TlSbTi2O6 (Amm2) by PBEsol -> V/N 13 A^3/atom
Pb3Zr2O7 (I4/mmm), P = 3 GPa by MACE-MPA-0 (machine-learned potential) -> V/N 15 A^3/atom
InGaO3 (R3c), biaxially strained by -1.5% in the (0001) plane by MACE-MPA-0 (machine-learned potential) -> V/N 11 A^3/atom; vs lab value: unstrained InGaO3 (P63/mmc): volume 11.42 Å³/atom (diffraction)
ordered Sc0.8Al0.2N (R-3m), biaxially strained by -1.2% in the (0001) plane by PBE -> V/N 11 A^3/atom